Simulation summary

PBEsol-1/2 predicts that tetragonal thorium oxytelluride [P4/nmm] (geometry: r2SCAN) (remark: it relaxed far from the starting structure) has a theoretical band gap of 1.6 eV. Measurements on it find an optical gap of 1.45 eV (at an unstated temperature, by optical absorption, on a single crystal).

DFT (LDA) predicts that triclinic NaSi3BO8 [P-1] has a theoretical band gap of 5.3 eV.